Calculated properties

| crystal | symmetry | case | functional | remark | result | experiment |
|---|---|---|---|---|---|---|
| Mo1 Se8 Ti1 Zr2 | No. 12 | freestanding sheet, 1L | r2SCAN+rVV10 | doubtful | DOS near E_F (about ±0.2 eV) 0.526 states/eV per atom | - |
| ZrBrCl | R3m | sheet, 2 layers | BEEF-vdW | - | CBM effective mass 0.92 m_e | - |
| Cu5 Ni2 Pt1 | No. 55 | Ag(Pt), on 1 of 4 sublattice sites | HSE06 | - | substitution energy 0.9 eV | - |
| F6 Ni1 Sn2 | No. 147 | - | PBEsol | - | min. optical phonon freq. at Γ (imag. as negative) 74.05 cm-1 | - |
| Ag2AuGaF6 | C2/m | (010) surface, 4.3 Å film | r2SCAN+D3(BJ)-ATM | - | ionization potential 6.6 eV | - |
| Ge1 O6 Ti2 (001) surface | No. 136 | thickness t = 13.2 Å | HISS | - | ionization potential 7.5 eV | - |
| Au2 In1 (101) surface | No. 140 | thickness t = 9.1 Å | r²SCAN | - | computed electronic band gap 0.0 eV | - |
| SrZnGa | Imm2 | - | r²SCAN | - | cell volume per atom 24 Å3/atom | - |
| Fe3Ge | Fm-3m | Ag substituting for Fe (next to 4 Fe and 4 Ge), 4.17% Ag | PBEsol | - | DOS near E_F (about ±0.4 eV) 0.821 states/eV per atom; spin polarisation near the Fermi level -5.17 %; cell spin magnetic moment 40.68 μB; highest spin magnetic moment among all atomic sites 2.570 μB | - |
| Ca1 H4 K1 Rb1 (100) surface | No. 107 | thickness t = 4.4 Å | PBEsol | - | computed electronic band gap 3.2 eV | - |
| BaCaZn | C2/m | - | r²SCAN | - | DOS near E_F (about ±0.2 eV) 1.129 states/eV per atom | - |
| Co3 Ir3 W2 | No. 38 | Pt(Ir) (site 1 of 2), on 1 of 12 sublattice sites | LDA | - | DOS near E_F (about ±0.4 eV) 0.821 states/eV per atom; spin polarisation near the Fermi level -0.27 %; cell spin magnetic moment 3.972 μB; highest spin magnetic moment among all atomic sites 0.559 μB | - |
| Au1 Mn3 Ta2 | No. 194 | - | AM05 | doubtful: it includes the strain energy of another functional's geometry | enthalpy of formation -0.1 eV/atom | - |
| Cs2NaBiCl6 | Fm-3m | - | HSE06 | - | computed widest DOS gap near the Fermi level E_F 4.679 eV; computed E_LUMO − E_HOMO 4.679 eV | optical gap 3.1 eV (powder, diffuse reflectance) |
| B1 N1 Ti2 | No. 63 | neutral B(N), supercell size: 32 atoms | LDA | - | DOS near E_F (about ±0.4 eV) 0.351 states/eV per atom | - |
| As1 Ru5 Ta2 | No. 55 | - | HSE06 | - | DOS near E_F (about ±0.4 eV) 0.292 states/eV per atom | - |
| C3 Ge1 Si3 Sn1 | No. 156 | - | HSE06 | - | DOS near E_F (about ±0.4 eV) 0.099 states/eV per atom | - |
| 1T-NbS2 | P-3m1 | Zn substituting for Nb, 1 in 9 | r2SCAN+D3(BJ) | - | DOS near E_F (about ±0.4 eV) 0.423 states/eV per atom | - |
| As1 In3 N1 Sb1 (010) surface | No. 8 | thickness t = 6.1 Å | r2SCAN+SOC | doubtful: it includes the strain energy of another functional's geometry | E_surf 0.5 J/m2 | - |
| Bi2 Ge3 S6 | No. 160 | neutral V(S) (site 1 of 6), supercell size: 33 atoms, reference: pure elements | rVV10 | - | E_form 2.1 eV | - |
| As1 O4 Y1 | No. 180 | - | PBEsol | - | cell volume per atom 23 Å3/atom | As1 O4 Y1 (I41/amd): volume 12.40 Å³/atom (diffraction) |
| Pd1 Pt1 Ta6 | No. 200 | - | PBEsol | - | bulk modulus 235 GPa | - |
| Ag1 H1 S1 | No. 39 | P(S), on 1 of 8 sublattice sites | HSE06+D3(BJ) | doubtful | cell spin magnetic moment 0.251 μB; highest spin magnetic moment among all atomic sites 0.135 μB | - |
| HfZr5P2As2 | Cm | - | HISS | - | DOS near E_F (about ±0.4 eV) 0.350 states/eV per atom; enthalpy of mixing ΔH_mix from the Cmcm end members Hf3PAs and Zr3PAs 2.959 meV atom⁻¹ | - |
| Ba2 In1 Pt2 | No. 15 | - | HSE06 | doubtful: it includes the strain energy of another functional's geometry | enthalpy of formation -0.8 eV/atom | - |
| Mg1 Pd8 Pt2 | No. 2 | neutral V(Pt), supercell size: 33 atoms | r²SCAN | - | DOS near E_F (about ±0.4 eV) 1.222 states/eV per atom | - |
| La2 Te5 | No. 11 | - | r2SCAN+D4 | - | DOS near E_F (about ±0.4 eV) 0.214 states/eV per atom | - |
| Ag1 Au1 K2 S2 | No. 12 | - | HISS | - | computed smallest valence-to-conduction band gap at the same k-point 3.749 eV | - |
| Ni1 Pd1 Y4 | No. 15 | - | r2SCAN+rVV10 | - | enthalpy of formation -0.4 eV/atom | - |
| TiRh5Zn2 | I4/mmm | (100) surface, 7.8 Å film | PBEsol | - | work function φ 4.9 eV | - |
| Al1 Cu1 Ni1 Zr1 | No. 164 | neutral Zr(Cu), supercell size: 32 atoms | r²SCAN | - | DOS near E_F (about ±0.4 eV) 0.543 states/eV per atom | - |
| Bi2 La6 Zn1 | No. 189 | - | PBEsol | - | bulk modulus 49 GPa | - |